Calculated properties

[PET-OMat-S (machine-learned potential)] Pt3S3TeSe2 in Cm, +0.8% biaxial strain in the (001) plane (remark: doubtful: it relaxed to a cell whose proportions differ from the given one's by over 8%): volume = 23 Å³ per atom
[AM05] TaGe in Fm-3m: volume = 18 Å³ per atom
[HSE06] NiCdF₆ in R-3, +2% uniaxial deformation along [0001]: volume = 13 Å³ per atom
[SCAN+rVV10] Hf₄Zr₂InBi₂ in Amm2: volume = 22 Å³ per atom
[HSE06] Ba2GaNbO6 in Fm-3m: volume = 13 Å³ per atom
[PBEsol] Cu₈Ge in I4/mmm, pressure: 20 GPa: volume = 11 Å³ per atom
[r²SCAN] NbGe in Immm, +1.5% uniaxial deformation along [100]: volume = 18 Å³ per atom
[MACE-MPA-0 (machine-learned potential)] AgAu3In4O8 in R-3m: volume = 16 Å³ per atom
[optB88-vdW] Ge2STe in R3m, -0.75% biaxial strain in the (0001) plane: volume = 26 Å³ per atom
[PBEsol] Sc₂MnZn in Cmmm, ferromagnetic alignment: volume = 17 Å³ per atom
[r²SCAN] Ba₂LaRuO₆ in R-3, +3% uniaxial deformation along [0001]: volume = 16 Å³ per atom [observed: unstrained Ba2LaRuO6 (P-1): volume 15.59 Å³/atom (diffraction)]
[PET-OMAD-S (machine-learned potential)] fcc Ir in Fm-3m: volume = 14 Å³ per atom [observed: volume 14.15 Å³/atom (diffraction)]
[PET-OMat-S (machine-learned potential)] PtCuAl₃ in I4mm: volume = 15 Å³ per atom
[MS-PBEl] HfPd₂In in P4/mmm, +0.75% uniaxial deformation along [100]: volume = 18 Å³ per atom
[r²SCAN] Co₃Ga₂Al₂ in R-3m: volume = 13 Å³ per atom
[r2SCAN+rVV10] WZr₂Se₃Te₃ in Cm, pressure: 4 GPa: volume = 24 Å³ per atom